First-principles data

[r2SCAN+rVV10] K2MgPaS4 in P2/m: site moments (Pa) = 0.92 μB
[r2SCAN] hexagonal BaCuO2 in P63/mmc: site moments (Cu) = 0.45 μB, site moments (O) = 0.24 μB
[r2SCAN+U] double perovskite Ca2FeMoO6: site moments (Fe) = 3.95 μB, site moments (Mo) = -0.46 μB [observed: ordered moment 4 μB (for Fe, neutron diffraction), ordered moment 0.76 μB (for Mo, 2 K, neutron powder diffraction)]
[r2SCAN+rVV10] orthorhombic RbCe2Se6 in Immm: site moments (Ce) = 0.57 μB
[r2SCAN+rVV10] rhombohedral PuNCl in R-3m: site moments (Pu) = 3.65 μB, site moments (N) = -0.23 μB
[r2SCAN+rVV10] Rb2MgPaS4 in P2/m: site moments (Pa) = 0.92 μB
[r2SCAN+rVV10] Rb4UPu3S8 in R-3m: site moments (U) = 2.43 μB, site moments (Pu) = 4.81 μB
[r2SCAN] tetragonal EuZn2PN4 in I-42m: site moments (N) = -0.08 μB
[r2SCAN] rhombohedral NaNpS2 in R-3m: site moments (Np) = 3.65 μB, site moments (S) = -0.03 μB
[r2SCAN+U+rVV10] TlTi2Cl8 in P-1: site moments (Ti) = 0.43 μB
[r2SCAN] LaCeCu2O2S2 in P4mm: site moments (Ce) = 0.91 μB
[r2SCAN] Ba2CeNpO6 in Fm-3m: site moments (Ce) = 0.09 μB, site moments (Np) = 2.50 μB
[r2SCAN+rVV10] tetragonal Cs2NbAt2Br4 in I4/mmm: site moments (Nb) = 0.70 μB
[r2SCAN+U] NaCuCoF5 in P-1: site moments (Cu) = -0.76 μB
[r2SCAN+U] triclinic RbNa2CrF8 in P-1: site moments (Cr) = 1.62 μB
[r2SCAN] orthorhombic La4NiCu3 in Pmm2: site moments (Ni) = 0.07 μB
[r2SCAN] orthorhombic Mn2FeGa in Imm2: site moments (Fe) = 1.70 μB, site moments (Ga) = -0.07 μB
[r2SCAN+U+rVV10] triclinic KMnH2Cl8 in P-1: site moments (Mn) = 3.12 μB
[r2SCAN] tetragonal RaFeAsO in P4/nmm: site moments (O) = 0.31 μB
[r2SCAN+U] inverse spinel CuFe2O4 in Imma: site moments (Cu) = 0.63 μB
[r2SCAN+rVV10] rhombohedral Na3Ce3US8 in R-3m: site moments (Ce) = 0.99 μB, site moments (U) = 1.90 μB
[r2SCAN] CrCo in Pm-3m: site moments (Cr) = 1.80 μB, site moments (Co) = 1.26 μB
[r2SCAN+U] triclinic Na6MnF12 in P-1: site moments (Mn) = 2.51 μB